We ran r2SCAN on PtGeSe in Pca21, No. 29 and found that its mean atomic volume is 18.6 Å3/atom. In the lab, PtGeSe (Pca21) shows a volume of 18.24 Å³/atom (diffraction).
When NbO2F in Pmma, No. 51 is calculated with r2SCAN+rVV10, the mean atomic volume is 14.9 Å3/atom.
We ran PBE on BeSO4 in I-4, No. 82 and found that its mean atomic volume is 12.3 Å3/atom. Measurements on it find a volume of 11.59 Å³/atom (diffraction).
We ran PBE on CaCu5-type Co5Th and found that its mean atomic volume is 14.2 Å3/atom. In the lab, it shows a volume of 14.43 Å³/atom (diffraction).
When NaOs2O4 in P-1 is calculated with r2SCAN+rVV10, the mean atomic volume is 12.3 Å3/atom.
When Li2C3Se in P-3m1, No. 164 is calculated with r2SCAN, the mean atomic volume is 14.8 Å3/atom.
When TlNaK2As2 in Ibam, No. 72 is calculated with HSEsol, the mean atomic volume is 29.3 Å3/atom.
We ran r2SCAN on BaSi6N8 in Imm2, No. 44 and found that its mean atomic volume is 12.0 Å3/atom.
We ran PBE on Ru3SmB2 in P6/mmm, No. 191 and found that its mean atomic volume is 13.4 Å3/atom. When Ru3SmB2 (P6/mmm) is measured, the volume is 13.26 Å³/atom (diffraction).
We ran r2SCAN on RuMnBaP2 in P4/nmm, No. 129 and found that its mean atomic volume is 20.6 Å3/atom.
We ran r2SCAN on NiTa2H in I4/mcm, No. 140 and found that its mean atomic volume is 12.2 Å3/atom.
When MnAgCsO3 in P21/m, No. 11 is calculated with HSE06, the mean atomic volume is 17.3 Å3/atom.
When Co2CaP2 in I4/mmm, No. 139 is calculated with r2SCAN, the mean atomic volume is 14.1 Å3/atom.
When GaFeBaO4 in P321, No. 150 is calculated with r2SCAN+U, the mean atomic volume is 16.1 Å3/atom.
When EuLuN2 in P4/nmm is calculated with r2SCAN, the mean atomic volume is 14.6 Å3/atom.
When Sn2Zn3ON4 in Cmc21, No. 36 is calculated with r2SCAN, the mean atomic volume is 13.2 Å3/atom.
We ran PBE on GaAu2Mg in P63/mmc, No. 194 and found that its mean atomic volume is 18.7 Å3/atom. Measurements on GaAu2Mg (P63/mmc) find a volume of 17.91 Å³/atom (297 K, diffraction).
When YAsO3 in Pnma, No. 62 is calculated with r2SCAN, the mean atomic volume is 13.8 Å3/atom.
We ran r2SCAN on CdBaH4 in I-42m, No. 121 and found that its mean atomic volume is 17.6 Å3/atom.
We ran r2SCAN on InRh2Ti2 in P4/mbm, No. 127 and found that its mean atomic volume is 16.3 Å3/atom.
We ran r2SCAN+U on CoHg4I10 in I-4, No. 82 and found that its mean atomic volume is 62.3 Å3/atom.
When Ra2SrMoO6 in R-3 is calculated with r2SCAN, the mean atomic volume is 16.3 Å3/atom.
We ran r2SCAN on Tl5RhCe in P4/mmm, No. 123 and found that its mean atomic volume is 25.5 Å3/atom.
We ran PBE on CoCl2 in R-3m, No. 166 and found that its mean atomic volume is 24.2 Å3/atom. As measured, it has a volume of 21.09 Å³/atom (diffraction).